First-principles data

Calculations on SrMgF4 [P21] with r2SCAN0 yield a calculated Eg (direct) of 10.45 eV.

Calculations on diamond (carbon) with HSEsol yield a calculated Eg (direct) of 7.03 eV. Experimentally, it has a smallest direct gap of 7.4 eV (diamond, 298 K).

Calculations on BaHgS2 [Pmc21] with DFT (r2SCAN) yield a calculated Eg (direct) of 1.52 eV.

With B3LYP, we obtain for carlinite (thallium(I) sulfide) (structure from r2SCAN with the rVV10 vdW correction) a calculated Eg (direct) of 1.97 eV. In the lab, Tl2S (R3) shows a band gap of 1.12 eV (anti-CdI2-type superstructure, optical absorption).

With r2SCAN+D4, we obtain for palladium thiophosphate [P-3m1] a calculated Eg (direct) of 1.84 eV.

With B3LYP, we obtain for BaSrTi2O6 [Fm-3m] a calculated Eg (direct) of 3.54 eV. Experiment gives BaSrTi2O6 (alloy, Pm-3m) a smallest direct gap of 3.96 eV (film, optical transmittance).

Calculations on α-magnesium hydride (using the r²SCAN-relaxed structure) with HSE06 with spin-orbit coupling yield a calculated Eg (direct) of 5.78 eV.

Calculations on rhombohedral B4C [R-3m] (on the r2SCAN structure) with r2SCAN0 yield a calculated Eg (direct) of 3.43 eV. When B4C (R-3m) is measured, the band gap is 2.1 eV (rhombohedral, 298 K, listed as direct).

Calculations on PbAlO(BO3) [Pnma] with r2SCAN0 yield a calculated Eg (direct) of 5.19 eV.

With HSEsol, we obtain for NaAsS2 [P21/c] a calculated Eg (direct) of 2.09 eV. In the lab, it shows a band gap of 2.23 eV.

With hybrid DFT (HSE06), we obtain for Rb2Cu2TiS4 [P42/mcm] a calculated Eg (direct) of 3.05 eV.

Calculations on KSb [P21/c] (structure from r2SCAN with the rVV10 vdW correction) with PBE0 yield a calculated Eg (direct) of 1.88 eV. In the lab, KSb (P21/c) shows a band gap of 0.9 eV.

Calculations on farringtonite (trimagnesium phosphate) with PBE0 yield a calculated Eg (direct) of 7.88 eV.

Calculations on scheelite-type PWO with r2SCANh yield a calculated Eg (direct) of 4.52 eV. In the lab, it shows a band gap of 3.9 eV (scheelite).

Calculations on chalcopyrite AgFeSe2 with BEEF-vdW yield a calculated Eg (direct) of 0.59 eV.

With DFT-PBEsol, we obtain for CsYCdSe3 [Cmcm] a calculated Eg (direct) of 2.09 eV. Experiment gives it an optical gap of 2.54 eV (for light along the 11.1 Å axis, at an unstated temperature, by optical absorption, on a single crystal).

With hybrid DFT (HSE06), we obtain for corundum-type Mg4Nb2O9 a calculated Eg (direct) of 5.38 eV.

Calculations on ZrSe3 [P21/m] (on the r2SCAN+rVV10 structure) with HISS yield a calculated Eg (direct) of 1.72 eV.

With r2SCAN+rVV10, we obtain for Sr2YNbO6 [P21/c] a calculated Eg (direct) of 3.88 eV. Experimentally, it has a band gap of 3.9 eV (powder, diffuse reflectance).

Calculations on CdSb [Pbca] with HSE06+D3 yield a calculated Eg (direct) of 0.91 eV.

Calculations on cubic perovskite potassium nickel trifluoride with LAK yield a calculated Eg (direct) of 3.71 eV. When it is measured, the band gap is 6.2 eV (cubic perovskite, approximate value).

Calculations on tungsten tetrachloride [C2/m] with revPBE yield a calculated Eg (direct) of 0.45 eV.

With r2SCANh, we obtain for 1T-zirconium disulfide (structure from r2SCAN with the rVV10 vdW correction) a calculated Eg (direct) of 2.39 eV.

Calculations on spinel zinc gallate [Fd-3m] with HSEsol yield a calculated Eg (direct) of 4.72 eV.